Simulation summary

Q: What does MACE-MPA-0 (machine-learned potential) give for CoPtAl2 in Fm-3m, No. 225 (in the unit cell of CoNiAl2)?
A: The G_VRH is 92.06 GPa, the E_VRH is 251.9 GPa, the elastic stiffness constant C11 is 376.4 GPa, the elastic stiffness constant C12 is 290.1 GPa, the elastic stiffness constant C44 is 151.9 GPa and the polycrystalline Poisson's ratio ν (Hill average) is 0.368.

In experiments on unstrained ZnS (P63mc), the volume is 19.81 Å³/atom (diffraction).
Q: What does PBEsol give for wurtzite ZnS in P63mc (+1.5% uniaxial strain along [0001])?
A: The mean atomic volume is 19.4 Å³ per atom.

Task: estimate the CHGNet 0.3.0 (machine-learned potential) result for GeSi2 in P3m1, No. 156.
Answer: bulk modulus K 62 GPa

Task: estimate the LDA result for GeSSe in P3m1.
Answer: ΔE_f -0.24 eV atom⁻¹

Q: What does PBE give for Ba2ScTaO6 in P4/mmm, No. 123 (remark: doubtful)?
A: The hole effective mass m_h* harmonically averaged over directions is 1.624 mₑ.

Measurements on unstrained NbP (non-centrosymmetric body-centred tetragonal (NbAs type), I41md) find a highest zone-centre phonon of 389.2 cm⁻¹ (single crystal, 300 K, polarized micro-Raman).
Task: estimate the PBEsol result for NbP (niobium phosphide) in I41md, No. 109 (+2.25% biaxial (001) strain at constant perpendicular cell length) (remark: without LO-TO splitting).
Answer: highest-frequency Γ mode without LO–TO splitting 373 1/cm

Task: estimate the MACE-MPA-0 (machine-learned potential) result for Ti3Ta3Al2C4 in P-3m1, No. 164 (remark: without LO-TO splitting).
Answer: highest-frequency Γ mode without LO–TO splitting 664 1/cm

Task: estimate the vdW-DF-cx result for LiNbS3 in R3c, No. 161 (remark: doubtful: it includes the strain energy of another functional's geometry).
Answer: ΔE_f -1.10 eV atom⁻¹

Task: estimate the HSE06@PBE result for ordered Ge0.5Si0.5O2 in P63, No. 173.
Answer: calculated bandgap 6.37 eV

Task: estimate the PBEsol result for KMgNiO6I in P312, No. 149.
Answer: mean atomic volume 15.0 Å³ per atom

Q: What does LDA give for Pb3Ge5 in Pmm2, No. 25?
A: The N(E) within ~0.2 eV of E_F is 0.195 states/eV per atom.

Task: estimate the PBE+rVV10L result for Sc3GaSi in Pm-3m, No. 221 (remark: doubtful).
Answer: N(E) within ~0.2 eV of E_F 0.645 states/eV per atom

Q: What does PBEsol give for ordered Mg0.5Zn0.5O in P3m1, No. 156 (ε_biax = +2% in the (0001) plane)?
A: The cell parameter a is 3.328 Å, the lattice constant c is 15.03 Å, the theoretical density is 4.202 g cm⁻³, the average nearest-neighbour interatomic distance is 1.987 Å, the minimum distance from O to its nearest neighbors is 1.977 Å and the longest O bond length in the first coordination shell is 2.012 Å.

Task: estimate the PBE result for InB2P2As in I-4m2, No. 119 (remark: doubtful).
Answer: N(E) within ~0.2 eV of E_F 0.027 states/eV per atom

Q: What does PBE give for MnCoPd3Ni3 in P-4m2, No. 115 (ε_biax = -1% in the (001) plane)?
A: The magnetic moment is 1.10 μB per atom.

Task: estimate the PBEsol result for ordered K0.4Na0.6Br in I4/mmm, No. 139.
Answer: bulk modulus K 18 GPa

As measured, FeB (Pnma) has a = 5.502, b = 2.948, c = 4.06 Å (300 K, diffraction, on the paper's own axes). As measured, unstrained FeB (Pnma) has a density of 6.75 g/cm³.
Task: estimate the PBE result for beta-iron monoboride (+0.75% axial strain in the [010] direction).
Answer: cell parameter a 5.390 Å, lattice constant b 2.967 Å, lattice constant c 3.989 Å, theoretical density 6.939 g cm⁻³, average nearest-neighbour interatomic distance 1.965 Å and minimum distance from B to its nearest neighbors 1.799 Å

Experimentally, YN (Fm-3m) has a smallest direct gap of 1.45 eV (powder, optical absorption edge).
Task: estimate the PBE result for rock-salt YN in Fm-3m.
Answer: calculated E_g^dir 0.602 eV

Task: estimate the PBEsol result for ordered Hf0.5Ti0.5N in Pmmn, No. 59 (ε_biax = +0.75% in the (001) plane).
Answer: N(E) within ~0.2 eV of E_F 0.373 states/eV per atom

As measured, WTe2 (Pmn21) has a formation enthalpy of -38 kJ/mol (single crystal, 298.15 K, fluorine combustion calorimetry).
Task: estimate the PET-MAD-S 1.6 (machine-learned potential) result for WTe2 in Pnma (remark: doubtful: it includes the strain energy of another functional's geometry).
Answer: ΔE_f -0.11 eV atom⁻¹

Task: estimate the PBEsol result for vacancy-ordered double perovskite rubidium hexabromostannate in Fm-3m, No. 225.
Answer: ΔE_f -1.38 eV atom⁻¹

Task: estimate the r²SCAN result for ScAlZrO5 in Amm2, No. 38 (external pressure of 6 GPa).
Answer: calculated E_g^dir 4.871 eV

Task: estimate the MACE-MPA-0 (machine-learned potential) result for ordered NaTa0.5Nb0.5O3 in R3, No. 146.
Answer: lowest Γ-point phonon frequency excluding acoustic modes (imaginary reported as negative) 89.10 1/cm

When unstrained YSi2 (phase not stated) is measured, the band gap is 0 eV (metallic, no gap).
Task: estimate the PBEsol result for YSi2 in P6/mmm (+3% biaxial strain in the (0001) plane, other dimensions held).
Answer: calculated bandgap 0.00 eV